{"compound": "TaP", "space_group": "I41md", "method": "PBEsol, fully quasi-harmonic", "PBEsol orientation-averaged coefficient of linear thermal expansion α at 300 K in the full quasiharmonic approximation [ppm/K]": 5.3}
{"compound": "Ir2LaGe2", "space_group": "P4/nmm, #129", "method": "PBEsol, fully quasi-harmonic", "PBEsol orientation-averaged coefficient of linear thermal expansion α at 300 K in the full quasiharmonic approximation [ppm/K]": 8.4}
{"compound": "MgTb2BaO5", "space_group": "Immm, #71", "method": "PBEsol", "PBEsol orientation-averaged coefficient of linear thermal expansion α at 300 K in the full quasiharmonic approximation [ppm/K]": 14.5, "degree of cancellation of the positive part of the thermal expansion by negative-γ phonon modes at 300 K with the PBEsol functional [%]": 0.0}
{"compound": "ThMn2B6", "space_group": "Immm", "method": "PBEsol", "PBEsol orientation-averaged coefficient of linear thermal expansion α at 300 K in the full quasiharmonic approximation [ppm/K]": 5.2, "proportion of the expansion from γ > 0 modes offset by γ < 0 modes at 300 K in PBEsol [%]": 0.0}
{"compound": "Rh7Mg4As6", "space_group": "Im-3m, #229", "method": "PBEsol", "PBEsol orientation-averaged coefficient of linear thermal expansion α at 300 K in the full quasiharmonic approximation [ppm/K]": 11.5, "proportion of the expansion from γ > 0 modes offset by γ < 0 modes at 300 K in PBEsol [%]": 0.0}
{"compound": "ordered Ba0.875Sr0.125", "space_group": "Im-3m, #229", "method": "PBEsol", "PBEsol orientation-averaged coefficient of linear thermal expansion α at 300 K in the full quasiharmonic approximation [ppm/K]": 20.4, "proportion of the expansion from γ > 0 modes offset by γ < 0 modes at 300 K in PBEsol [%]": 0.0}
{"compound": "MoHf2B2", "space_group": "P4/mbm, #127", "method": "PBEsol, fully quasi-harmonic", "PBEsol orientation-averaged coefficient of linear thermal expansion α at 300 K in the full quasiharmonic approximation [ppm/K]": 6.1}
{"compound": "full-Heusler MnRu2Sb", "method": "PBEsol", "PBEsol orientation-averaged coefficient of linear thermal expansion α at 300 K in the full quasiharmonic approximation [ppm/K]": 8.6, "proportion of the expansion from γ > 0 modes offset by γ < 0 modes at 300 K in PBEsol [%]": 0.0}
{"compound": "H-phase AlTi2N", "method": "PBEsol, fully quasi-harmonic", "PBEsol orientation-averaged coefficient of linear thermal expansion α at 300 K in the full quasiharmonic approximation [ppm/K]": 7.6, "lab value": "linear thermal expansion coefficient 8.8 10⁻⁶/K (polycrystal, 298 to 1573 K, dilatometry)"}
{"compound": "W2Ta", "space_group": "P-3m1, #164", "method": "PBEsol, fully quasi-harmonic", "PBEsol orientation-averaged coefficient of linear thermal expansion α at 300 K in the full quasiharmonic approximation [ppm/K]": 5.0}
{"compound": "TaB (tantalum monoboride)", "space_group": "I41/amd, #141", "method": "PBEsol, fully quasi-harmonic", "PBEsol orientation-averaged coefficient of linear thermal expansion α at 300 K in the full quasiharmonic approximation [ppm/K]": 5.1}
{"compound": "NaHfZr2N4", "space_group": "Cmmm", "method": "PBEsol", "PBEsol orientation-averaged coefficient of linear thermal expansion α at 300 K in the full quasiharmonic approximation [ppm/K]": 8.9, "proportion of the expansion from γ > 0 modes offset by γ < 0 modes at 300 K in PBEsol [%]": 0.0}
{"compound": "Rh6Mg4ScP6", "space_group": "Im-3m, #229", "method": "PBEsol", "PBEsol orientation-averaged coefficient of linear thermal expansion α at 300 K in the full quasiharmonic approximation [ppm/K]": 9.7, "proportion of the expansion from γ > 0 modes offset by γ < 0 modes at 300 K in PBEsol [%]": 0.0}
{"compound": "Hg5ZrHf3", "space_group": "I4mm, #107", "method": "PBEsol", "PBEsol orientation-averaged coefficient of linear thermal expansion α at 300 K in the full quasiharmonic approximation [ppm/K]": 13.9, "degree of cancellation of the positive part of the thermal expansion by negative-γ phonon modes at 300 K with the PBEsol functional [%]": 0.0}
{"compound": "ErPmCl6", "space_group": "P-6, #174", "method": "PBEsol, fully quasi-harmonic", "PBEsol orientation-averaged coefficient of linear thermal expansion α at 300 K in the full quasiharmonic approximation [ppm/K]": 25.2}
{"compound": "Sn2CdHg2Dy3", "space_group": "Cmcm, #63", "method": "PBEsol", "PBEsol orientation-averaged coefficient of linear thermal expansion α at 300 K in the full quasiharmonic approximation [ppm/K]": 16.6, "degree of cancellation of the positive part of the thermal expansion by negative-γ phonon modes at 300 K with the PBEsol functional [%]": 0.0}
{"compound": "SnNb4B2S", "space_group": "P-6m2, #187", "method": "PBEsol, fully quasi-harmonic", "PBEsol orientation-averaged coefficient of linear thermal expansion α at 300 K in the full quasiharmonic approximation [ppm/K]": 6.7}
{"compound": "Al3ZnSb4", "space_group": "P-43m, #215", "method": "PBEsol, fully quasi-harmonic", "PBEsol orientation-averaged coefficient of linear thermal expansion α at 300 K in the full quasiharmonic approximation [ppm/K]": 4.5}
{"compound": "MnNiN", "space_group": "P4/mmm, #123", "method": "PBEsol, fully quasi-harmonic", "PBEsol orientation-averaged coefficient of linear thermal expansion α at 300 K in the full quasiharmonic approximation [ppm/K]": 6.8}
{"compound": "Ru2YSi2", "space_group": "I4/mmm, #139", "method": "PBEsol", "PBEsol orientation-averaged coefficient of linear thermal expansion α at 300 K in the full quasiharmonic approximation [ppm/K]": 7.0, "proportion of the expansion from γ > 0 modes offset by γ < 0 modes at 300 K in PBEsol [%]": 0.0, "PBEsol magnitude of the mean linear thermal expansivity at T = 300 K [ppm/K]": 6.8}
{"compound": "SnZr2B2", "space_group": "R-3m, #166", "method": "PBEsol", "PBEsol orientation-averaged coefficient of linear thermal expansion α at 300 K in the full quasiharmonic approximation [ppm/K]": 7.4, "proportion of the expansion from γ > 0 modes offset by γ < 0 modes at 300 K in PBEsol [%]": 0.0}
{"compound": "Al3Re5Sc4", "space_group": "P-6m2, #187", "method": "PBEsol", "PBEsol orientation-averaged coefficient of linear thermal expansion α at 300 K in the full quasiharmonic approximation [ppm/K]": 6.9, "proportion of the expansion from γ > 0 modes offset by γ < 0 modes at 300 K in PBEsol [%]": 0.0, "PBEsol thermal expansion mismatch with 8 × 10⁻⁶/K (average linear coefficient from 300 to 1000 K) [ppm/K]": 0.9}
{"compound": "ZrScN2", "space_group": "R-3m, #166", "method": "PBEsol", "PBEsol orientation-averaged coefficient of linear thermal expansion α at 300 K in the full quasiharmonic approximation [ppm/K]": 6.9, "proportion of the expansion from γ > 0 modes offset by γ < 0 modes at 300 K in PBEsol [%]": 0.0}
{"compound": "BiIrZr", "space_group": "F-43m, #216", "method": "PBEsol, fully quasi-harmonic", "PBEsol orientation-averaged coefficient of linear thermal expansion α at 300 K in the full quasiharmonic approximation [ppm/K]": 7.5}
{"compound": "RuPrC2", "space_group": "Amm2, #38", "method": "PBEsol", "PBEsol orientation-averaged coefficient of linear thermal expansion α at 300 K in the full quasiharmonic approximation [ppm/K]": 6.6, "PBEsol magnitude of the mean linear thermal expansivity at T = 300 K [ppm/K]": 6.4}
{"compound": "AgZn5", "space_group": "Cmmm", "method": "PBEsol", "PBEsol orientation-averaged coefficient of linear thermal expansion α at 300 K in the full quasiharmonic approximation [ppm/K]": 33.7, "proportion of the expansion from γ > 0 modes offset by γ < 0 modes at 300 K in PBEsol [%]": 0.0, "bulk modulus times the square of the mean linear thermal expansion coefficient at 300 K (PBEsol) [J/(m³ K²)]": 59.6}
{"compound": "Zr3N2", "space_group": "Fddd", "method": "PBEsol", "PBEsol orientation-averaged coefficient of linear thermal expansion α at 300 K in the full quasiharmonic approximation [ppm/K]": 5.9, "proportion of the expansion from γ > 0 modes offset by γ < 0 modes at 300 K in PBEsol [%]": 0.0}
{"compound": "xenotime terbium(III) phosphate", "method": "PBEsol, fully quasi-harmonic", "PBEsol orientation-averaged coefficient of linear thermal expansion α at 300 K in the full quasiharmonic approximation [ppm/K]": 4.4}
{"compound": "Tl4Hg3", "space_group": "I-43d, #220", "method": "PBEsol", "PBEsol orientation-averaged coefficient of linear thermal expansion α at 300 K in the full quasiharmonic approximation [ppm/K]": 49.5, "proportion of the expansion from γ > 0 modes offset by γ < 0 modes at 300 K in PBEsol [%]": 0.0, "adiabatic compression heating coefficient at 300 K calculated with PBEsol [K/GPa]": 19.7}
{"compound": "W2KO6", "space_group": "P4/mmm, #123", "method": "PBEsol", "PBEsol orientation-averaged coefficient of linear thermal expansion α at 300 K in the full quasiharmonic approximation [ppm/K]": 4.0, "proportion of the expansion from γ > 0 modes offset by γ < 0 modes at 300 K in PBEsol [%]": 9, "PBEsol thermal pressure coefficient between 300 and 1000 K [MPa/K]": 3.50}
{"compound": "RuPrBN", "space_group": "P4/nmm, #129", "method": "PBEsol", "PBEsol orientation-averaged coefficient of linear thermal expansion α at 300 K in the full quasiharmonic approximation [ppm/K]": 8.2, "PBEsol magnitude of the mean linear thermal expansivity at T = 300 K [ppm/K]": 7.8}
{"compound": "BePd6Er2", "space_group": "Fm-3m, #225", "method": "PBEsol", "PBEsol orientation-averaged coefficient of linear thermal expansion α at 300 K in the full quasiharmonic approximation [ppm/K]": 12.0, "proportion of the expansion from γ > 0 modes offset by γ < 0 modes at 300 K in PBEsol [%]": 0.0}